Calculated properties

According to DFT-PBEsol, monoclinic TiNb$_2$Al$_8$ (C2/m, no. 12) (remark: doubtful: it includes the strain energy of another functional's geometry) has a ΔH$_f$ of -0.3 eV atom⁻¹. According to PBE+D3(BJ), a 2D form of monoclinic HfNbS$_4$ (P2/m, no. 10) (1 layer thick) has a ΔH$_f$ of -1.3 eV atom⁻¹. According to DFT-PBEsol, orthorhombic ZrW$_2$N$_3$ (Cmc2$_1$, no. 36) has a N(E) within ~0.4 eV of E$_F$ of 0.293 states/eV per atom. According to DFT (r2SCAN), Sn substituting for In in InAlN2 (I-42d) (1 in 8) has a calculated width of the largest electronic gap close to E$_F$ of 1.674 eV and a calculated HOMO-LUMO energy gap ΔE$_{HL}$ of 0.000 eV. As measured, Al0.5In0.5N (alloy, wurtzite, P63mc) has an optical gap of 2.56 eV (film, sputtered on sapphire, degenerate n-type 10^20-10^21 cm-3, Burstein-Moss shifted). According to DFT-PBEsol, the orthorhombic In$_2$TeS (110) surface (Pmn2$_1$, no. 31) (film thickness 7.8 Å) has a specific surface energy of 0.2 J/m². At the PET-OMat-S (machine-learned potential) level, the silicon-XII (10$\bar{1}$1) surface (19.8-Å-thick slab passivated with hydrogen) shows an E$_{surf}$ with the bulk solid and H$_2$ molecules as reference states of 0.047 J/m². At the MACE-MPA-0 (machine-learned potential) level, tetragonal zirconium dioxide (ZrO$_2$) (P4$_2$/nmc, no. 137) shows a volume of 12 Å3/atom. As measured, it has a volume of 11.16 Å³/atom (diffraction). According to DFT-PBEsol, a (010) slab of orthorhombic nickel diantimonide (NiSb$_2$) (Pnnm, no. 58) (film thickness 15.7 Å) has a specific surface energy of 1.0 J/m². According to PBE+D3, tetragonal Zn$_4$Te$_2$SeS (P$\bar{4}$2m, no. 111) has a m$_h$* (harmonic average over directions) of 0.220 m_0. According to DFT-PBEsol, rhombohedral Si$_2$GeSn (R3m, no. 160) has a volume of 24 Å3/atom. At the DFT (LDA) level, the (010) surface of IrRhPd2 (C2/m) (5.4 Å film) (remark: doubtful: it includes the strain energy of another functional's geometry) shows a specific surface energy of 2.9 J/m². At the DFT-PBEsol level, NbSbO5 (Cmc21) shows a ρ of 4.916 g/cm³, an average nearest-neighbor distance of 1.949 Å, an a-axis length of 3.857 Å, a cell length b of 10.40 Å, a lattice parameter c of 9.921 Å and an avg. distance from Sb to its 6 NNs of 2.004 Å. According to PET-OMAD-S (machine-learned potential), a (001) slab of orthorhombic indium(I) iodide (InI) (Cmcm, no. 63) (film thickness 11.7 Å) has a specific surface energy of 0.2 J/m². According to MACE-MPA-0 (machine-learned potential), rhombohedral Al$_2$Ga$_3$As$_3$Sb$_2$ (R3m, no. 160) has a ΔH$_f$ of -0.3 eV atom⁻¹. According to DFT-PBEsol, Zn$_{Al}$ in tetragonal NaAlSi (P4/nmm, no. 129) (+0.75% biaxial strain in the (001) plane, 1/8 doping) has a N(E) within ~0.4 eV of E$_F$ of 0.194 states/eV per atom. At the MACE-MPA-0 (machine-learned potential) level, rhombohedral MnFePtNi (R3m, no. 160) (remark: not the ground state) shows a lowest zone-center optical phonon frequency (negative if imaginary) of 70.26 cm⁻¹. At the MACE-MPA-0 (machine-learned potential) level, a 2D slab of As2Sb2SeTeS4 (remark: doubtful: it relaxed to a cell whose proportions differ from the given one's by over 8%) shows an alloy formation energy referenced to the corresponding As$_2$Sb$_2$SeTe$_5$ and As$_2$Sb$_2$SeS$_5$ sheets of 26.87 meV atom⁻¹. At the DFT-PBE level, the (010) surface of Hf2Ti7 (Amm2) (20.4 Å film) shows a N(E) within ~0.2 eV of E$_F$ of 1.219 states/eV per atom. According to HSE06@PBE, the (11-20) surface of wurtzite MgSe (P63mc) (4.2 Å film) has a calculated smallest direct gap of 4.163 eV. In the lab, bulk MgSe (zinc blende, F-43m) shows a band gap of 4.05 eV (300 K). At the WC level, the trigonal Rh$_3$Si$_2$ (0001) surface (P$\bar{3}$m1, no. 164) (film thickness 15.1 Å) (remark: doubtful: it includes the strain energy of another functional's geometry) shows a specific surface energy of 1.9 J/m². At the DFT-PBEsol level, the trigonal InGaNSb (11$\bar{2}$0) surface (P3m1, no. 156) (film thickness 7.8 Å) shows an electron affinity (EA) of 4.4 eV. At the DFT-PBE level, monoclinic HfTa$_3$Nb$_2$N$_6$ (Cm, no. 8) shows a ρ of 12.47 g/cm³, an average nearest-neighbor distance of 2.192 Å, an a-axis length of 16.28 Å, a cell length b of 3.117 Å, a lattice parameter c of 5.503 Å and a conventional unit cell angle β of 109.1 degrees. According to PBE+D3(BJ), a 2D form of monoclinic Hf$_4$Se$_3$S$_5$ (Cm, no. 8) (2-layer slab) has an ionisation energy of 5.9 eV. According to DFT (LDA), the 1T-palladium ditelluride (10$\bar{1}$0) surface (film thickness 10.5 Å) (remark: doubtful: it includes the strain energy of another functional's geometry) has a specific surface energy of 0.8 J/m². According to DFT-PBE, the (11-20) surface of LuY2Ni3Sb3 (P3m1) (4.5 Å film) has a specific surface energy of 1.2 J/m². According to PBE+D3(BJ), orthorhombic WMoSe$_3$Te (Pmc2$_1$, no. 26) has a ΔH$_f$ of -0.5 eV atom⁻¹. According to DFT-PBEsol, the monoclinic VNbSe$_4$ (001) surface (P2$_1$/c, no. 14) (film thickness 11.5 Å) has an average nearest-neighbor distance of 2.396 Å, a vertical distance between the film's topmost and bottommost nuclei of 9.870 Å and a shortest nearest-neighbor distance of 2.276 Å. According to DFT (LDA), the tetragonal InGa$_4$As$_5$ (100) surface (I$\bar{4}$, no. 82) (film thickness 18.2 Å) (remark: doubtful: it includes the strain energy of another functional's geometry) has a specific surface energy of 1.1 J/m². According to SCAN, orthorhombic Nb$_2$W$_4$Ta (Fmm2, no. 42) has a N(E) within ~0.4 eV of E$_F$ of 0.583 states/eV per atom. At the DFT-PBEsol level, Bi$_{As}$ (site 2 of 3) in rhombohedral Ga$_5$P$_2$As$_3$ (R3m, no. 160) (1 out of 12) shows an a-axis length of 3.963 Å, a lattice parameter c of 48.49 Å, a mean distance between the dopant and its 4 nearest neighbours of 2.606 Å and an atomic volume change ΔΩ/Ω$_0$ of 1.778 %. At the DFT-PBE level, a (110)-oriented film of silicon dioxide (SiO$_2$) (about 12 Å thick, with sulfur in place of the outermost oxygen) shows an electron work function of 3.8 eV. According to revPBE, orthorhombic WMoGe$_2$Si$_2$ (Amm2, no. 38) (remark: doubtful: it includes the strain energy of another functional's geometry) has a ΔH$_f$ of -0.2 eV atom⁻¹.